DFT results

[DFT-PBE] Cd5Ga3 (C2/m), on the lattice of Tl5Ga3 (remark: doubtful): D(E_F) = 0.422 states/eV per atom
[DFT-PBE] NaNbS2 (P6_3/mmc): calculated band gap = 0.60 eV
[DFT-PBE] hafnium disulfide, two-dimensional (2D) nanosheet, +1% uniaxial strain along a shortest lattice vector: electron affinity χ = 5.07 eV
[DFT-PBE] InAlPAs (Pmm2), at 1 GPa (remark: doubtful): ε(0) = 13.2
[PET-OMAD-S (machine-learned potential)] SnGeS3Se (Ima2), +1.5% biaxial strain in the (001) plane: energy difference ΔE with respect to the unstrained lattice = 2.656 meV per atom, average of the two in-plane principal stresses (tension taken as positive) = 1.247 GPa
[DFT-PBE] barium iron niobate (P4/mmm), +3.6% shear strain between [100] and [001]: density of states within about 0.2 eV of the Fermi energy = 0.247 states/eV per atom, spin polarization P close to the Fermi level = -49.46 %, highest spin moment of any atom = 3.534 μ_B, energy difference ΔE with respect to the unstrained lattice = 4.723 meV per atom, τ = 3.074 GPa
[MACE-MPA-0 (machine-learned potential)] Sc2OSeTe (R3m): volume per atom = 19.9 Å³/atom
[PBE0@PBE] Sn2ZrPtS4Se4, two-dimensional (2D) nanosheet: calculated band gap = 1.81 eV
[DFT (LDA)] Ga4N3P (P-6m2): volume per atom = 16.7 Å³/atom
[DFT-PBEsol] YGe2TaO6 (Fm-3m): density = 6.081 g cm⁻³, mean NN distance = 2.171 Å, unit-cell parameter a = 8.234 Å, average of the 6 shortest interatomic distances from the Y site = 2.156 Å
[DFT-PBE] CrCuInAl (P4mm) (remark: not the ground state): density of states within about 0.2 eV of the Fermi energy = 0.457 states/eV per atom, average electron speed at the Fermi level = 4.290 10⁵ m/s, spin polarization P close to the Fermi level = -25.89 %, highest spin moment of any atom = 2.424 μ_B
[DFT-PBEsol] ZrAsBr, two-dimensional (2D) nanosheet (remark: without LO-TO splitting): highest-frequency Γ mode without LO–TO splitting = 266 cm-1
[MACE-MPA-0 (machine-learned potential)] CaCd2P2 (P-3m1), at 1.5 GPa: volume per atom = 22.4 Å³/atom; vs lab value: CaCd2P2 (P-3m1) at ambient pressure: volume = 22.28 Å³/atom (diffraction)
[DFT-PBEsol] InGa4AlN6 (Cm) (remark: doubtful: it includes the strain energy of another functional's geometry): formation enthalpy = -0.75 eV atom⁻¹
[PBE+D3(BJ)] In4Te2SeS (P3m1), -1% uniaxial strain along [11-20]: mean ε_trans = 0.294 %
[DFT-r2SCAN] LaZn2 (P6/mmm): density of states within about 0.2 eV of the Fermi energy = 1.004 states/eV per atom, average electron speed at the Fermi level = 3.307 10⁵ m/s